Computed values

[r²SCAN] alpha-Zr [P63/mmc, no. 194]: DOS within ~0.2 eV of EF = 0.839 states/eV per atom, avg. Fermi velocity vF = 3.437 10⁵ m/s, polarization-averaged intraband plasma energy = 4.040 eV, ħω_p,ab = 3.923 eV, free-carrier plasma energy in the c direction = 4.265 eV, product of resistivity and electron mean free path, averaged over directions = 14.74 10⁻¹⁶ Ω m²
[LAK] rhombohedral In2 N1 P1 [R3m, no. 160]: DOS within ~0.2 eV of EF = 0.074 states/eV per atom
[GGA-PBEsol] bcc K, +2% uniaxial strain along [110]: DOS within ~0.2 eV of EF = 0.733 states/eV per atom, avg. Fermi velocity vF = 8.361 10⁵ m/s, polarization-averaged intraband plasma energy = 4.235 eV, product of resistivity and electron mean free path, averaged over directions = 21.72 10⁻¹⁶ Ω m², E_strain = -0.717 meV atom⁻¹, uniaxial stress σ (positive in tension) = -0.005 GPa [experiment: unstrained K (Im-3m): plasma energy = 3.94 eV (from optical plasma edge, core polarisation neglected)]
[revPBE] bcc Nb: DOS within ~0.2 eV of EF = 1.482 states/eV per atom, avg. Fermi velocity vF = 5.725 10⁵ m/s
[r²SCAN] bct Sn [I4/mmm, no. 139]: DOS within ~0.2 eV of EF = 0.497 states/eV per atom, avg. Fermi velocity vF = 16.22 10⁵ m/s, VRH shear modulus G = 5.26 GPa, Hill Young's modulus EH = 15.14 GPa, C11 = 59.64 GPa, C12 = 48.92 GPa [experiment: Sn (I41/amd): shear modulus = 18.4 GPa (cast), Young's modulus = 55 GPa (polycrystal, rolled)]
[r²SCAN] cubic Mg1 Sc1 [Pm-3m, no. 221], on the lattice of MgAg: DOS within ~0.2 eV of EF = 0.991 states/eV per atom, avg. Fermi velocity vF = 3.497 10⁵ m/s
[GGA-PBEsol] tetragonal La1 Ru1 Si1 [P4/nmm, no. 129]: DOS within ~0.2 eV of EF = 0.724 states/eV per atom, polarization-averaged intraband plasma energy = 3.582 eV, ħω_p,ab = 3.334 eV, free-carrier plasma energy in the c direction = 4.032 eV, product of resistivity and electron mean free path, averaged over directions = 14.94 10⁻¹⁶ Ω m², resistivity–mean free path product in the basal plane = 17.07 10⁻¹⁶ Ω m²
[WC] D022 TaGa3, on the lattice of TaAl3: DOS within ~0.2 eV of EF = 0.216 states/eV per atom
[GGA-PBEsol] tetragonal Ca1 Ga1 N1 [P4/nmm, no. 129]: DOS within ~0.2 eV of EF = 0.145 states/eV per atom, polarization-averaged intraband plasma energy = 4.159 eV, ħω_p,ab = 4.859 eV, free-carrier plasma energy in the c direction = 2.160 eV, product of resistivity and electron mean free path, averaged over directions = 24.74 10⁻¹⁶ Ω m², resistivity–mean free path product in the basal plane = 18.62 10⁻¹⁶ Ω m²
[r²SCAN] hexagonal B2 Y1 [P6/mmm, no. 191], on the lattice of LuB2: DOS within ~0.2 eV of EF = 0.267 states/eV per atom, avg. Fermi velocity vF = 6.562 10⁵ m/s, polarization-averaged intraband plasma energy = 5.317 eV, ħω_p,ab = 5.563 eV, free-carrier plasma energy in the c direction = 4.787 eV, product of resistivity and electron mean free path, averaged over directions = 11.91 10⁻¹⁶ Ω m²
[GGA-PBE] NiAs-type PdTe: DOS within ~0.2 eV of EF = 0.509 states/eV per atom, avg. Fermi velocity vF = 5.705 10⁵ m/s
[RPBE] cubic Al [Fm-3m, no. 225], +0.5% biaxial strain in the (110) plane: DOS within ~0.2 eV of EF = 0.412 states/eV per atom, avg. Fermi velocity vF = 14.46 10⁵ m/s, polarization-averaged intraband plasma energy = 12.43 eV, product of resistivity and electron mean free path, averaged over directions = 5.094 10⁻¹⁶ Ω m² [experiment: unstrained Al (Fm-3m): plasma energy = 14.98 eV, product of resistivity and mean free path = 7.6 10⁻¹⁶ Ω m² (single crystal, by Fuchs' model, residual resistivity against thickness)]